Computed values

Ba2ZnAsSb in P21/m was studied in r²SCAN, where its theoretical band gap equals 0.63 eV.
Be2CdZnTe4 in P3m1 was studied in r2SCAN+D3(BJ), where its theoretical band gap equals 1.71 eV.
Within HISS, Ca4Cd in P-1 is found to have a theoretical band gap of 0.00 eV.
Within mTASK, Li3ClI2 in Imm2 (+0.75% biaxial strain in the (001) plane) is found to have a theoretical band gap of 7.67 eV.
When MgTe (zincblende, F-43m) is measured, the band gap is 3.4 eV (direct, low temperature). magnesium telluride (MgTe) in R-3m was studied in HSE06+D3(BJ), where its theoretical band gap equals 2.82 eV.
Within LDA, KGaGeBrCl5 in P1 (remark: doubtful: it relaxed to a cell whose proportions differ from the given one's by over 8%) is found to have a theoretical band gap of 2.51 eV.
Within PBEsol, Cu2TiS3 in C2/m is found to have a theoretical band gap of 0.21 eV.
Within r²SCAN, K4ZnSb2 in R-3m (-1% biaxial strain in the (10-10) plane) is found to have a theoretical band gap of 1.33 eV.
HgB2C8N8 in P-3m1 (-3% biaxial strain in the (0001) plane) was studied in rVV10, where its theoretical band gap equals 4.38 eV.
Within M06-2X, PdSe2Br6 in P-1 (at 1 GPa) is found to have a theoretical band gap of 4.64 eV.
CdBe3S2Te2 in Pm was studied in GLLB-SC, where its theoretical band gap equals 2.33 eV.
Within HSE06, MgHg2Zn3Te6 in P3m1 (-1.2% uniaxial strain along [0001]) is found to have a theoretical band gap of 1.19 eV.
PbZn4S3Se2 in C2/m was studied in HISS+SOC, where its theoretical band gap equals 0.80 eV.
GaAlB2N4 in Pm (+1.5% biaxial strain in the (010) plane) was studied in PBEsol, where its theoretical band gap equals 3.53 eV.
Within HSE06, Be3MgS3Se in P3m1 is found to have a theoretical band gap of 4.06 eV.
AlSBr in P3m1 was studied in HSE06+D3(BJ), where its theoretical band gap equals 4.10 eV.
LiZrPtIn in F-43m (+2% biaxial strain in the (001) plane) was studied in WC, where its theoretical band gap equals 1.05 eV.
Within LDA, In3Ga3Sb2P4 in Cm (-1.6% biaxial strain in the (001) plane) is found to have a theoretical band gap of 0.00 eV.
Cu2NiI4 in I-42m was studied in PBEsol, where its theoretical band gap equals 0.00 eV.
Within HISS+SOC, Ba2Rh in P-3m1 is found to have a theoretical band gap of 0.00 eV.
AgAuAl2O4 in P-6m2 (+3% uniaxial strain along [0001], other dimensions held) was studied in ωB97X, where its theoretical band gap equals 6.16 eV.
Within r²SCAN, barium aluminum tantalate (Ba2AlTaO6) in Fm-3m is found to have a theoretical band gap of 4.14 eV.
CoPtGe in F-43m was studied in LDA, where its theoretical band gap equals 0.00 eV.
As measured, unstrained Mn2AlB2 (Cmmm) has a band gap of 0 eV (metallic, no gap). Within HSEsol, manganese aluminum boride MAB phase in Cmmm (+1% biaxial strain in the (001) plane) is found to have a theoretical band gap of 0.00 eV.